crystal & experimental value & theory & static dielectric constant \\
\hline
triclinic Mg$_2$V$_2$O$_7$ & static permittivity 10.5 (polycrystal, microwave dielectric measurement) & DFT (PBEsol) & 12.6 \\